Computed values

tetragonal In2GaAlP4 (P-4m2, tetragonal), lattice parameters set to In2GaAlAs4 values by HSE06 → calculated minimum direct band gap 1.055 eV
hexagonal Si3P4 (P6_3/m, hexagonal) by PBE (remark: doubtful: the gap is so narrow that the bands may be crossed or inverted) → calculated minimum direct band gap 0.068 eV
monoclinic Bi3SbSeTe5 (Cm, monoclinic), (100) in-plane biaxial strain of +2% by PBE+D3(BJ) (remark: doubtful: the gap is so narrow that the bands may be crossed or inverted) → calculated minimum direct band gap 0.081 eV
spinel CdAl2O4 (Fd-3m) by LDA → calculated minimum direct band gap 2.709 eV
monoclinic GeO2 (C2/m, monoclinic) by HSE03 → calculated minimum direct band gap 3.100 eV [measured: GeO2 (rutile, P42/mnm): band gap 4.68 eV (10 K, optical absorption)]
SnGeO2 (Cmc21), at 3 GPa by HSE06@PBE → calculated minimum direct band gap 2.666 eV
trigonal CdZn5STe5 (P3m1, trigonal) by HSE06@PBE → calculated minimum direct band gap 1.038 eV
trigonal Ga5AlAs6 (P3m1, trigonal), uniaxial [1-100] strain of +1.6%, laterally clamped by PBE → calculated minimum direct band gap 0.171 eV
Ge-I by MS2 (remark: doubtful: the gap is so narrow that the bands may be crossed or inverted) → calculated minimum direct band gap 0.036 eV
rhombohedral MgSO (R3, rhombohedral) by RPBE → calculated minimum direct band gap 2.195 eV
monoclinic Sn2CO6 (C2, monoclinic) by GW (G₀W₀@PBE) → calculated minimum direct band gap 3.835 eV
Hf2Pt2Se3S5, sheet, +3% biaxial strain in its plane by PBE → calculated minimum direct band gap 1.389 eV
rhombohedral MoSTe (R3m, rhombohedral) by HSE06@PBE → calculated minimum direct band gap 1.834 eV
rhombohedral Pb2SnCd2S5 (R3m, rhombohedral) by TPSS → calculated minimum direct band gap 0.735 eV
monoclinic SnGe3SSe3 (Pm, monoclinic), uniaxially strained by +1.2% along [010] by HSE06@PBE → calculated minimum direct band gap 1.364 eV
hexagonal ordered W0.5Mo0.5Se2 (P-6m2, hexagonal), (0001) in-plane biaxial strain of -1.6% by PBE0@PBE → calculated minimum direct band gap 2.842 eV [measured: unstrained W0.5Mo0.5Se2 (alloy, P63/mmc): smallest direct gap 1.56 eV (optical absorption at room temperature)]
trigonal ordered AlSe0.75S0.25 (P3m1, trigonal) by GW (G₀W₀@PBE) → calculated minimum direct band gap 3.370 eV
BAl5N5P (P3m1), +1.6% uniaxial strain along [0001] by HSE06@PBE → calculated minimum direct band gap 2.249 eV
Pb2SeTe (R-3m) by HSE06 → calculated minimum direct band gap 0.817 eV [measured: PbSe0.5Te0.5 (alloy, Fm-3m): band gap 0.3 eV (300 K, optical gap)]
cubic BaTiO3 by PBE → calculated minimum direct band gap 1.865 eV [measured: band gap 3.41 eV (thermal gap from high-temperature equilibrium conductivity (above 600 C), conductivity minimum vs PO2)]
trigonal CdZnSSe (P3m1, trigonal) by PBE0 → calculated minimum direct band gap 2.394 eV [measured: Cd0.5Zn0.5S0.5Se0.5 (wurtzite, P63mc): band gap 2.43 eV (film, 300 K, optical transmission)]
tetragonal Cs2SnClI5 (I4mm, tetragonal) by r²SCANh → calculated minimum direct band gap 1.209 eV
GeSi3O8 (C2), -1% biaxial strain in the (001) plane by PBE+D3(BJ) → calculated minimum direct band gap 4.643 eV
Ga3AlP4 (P3m1), +2% uniaxial strain along [0001] by HSE06@PBE → calculated minimum direct band gap 2.455 eV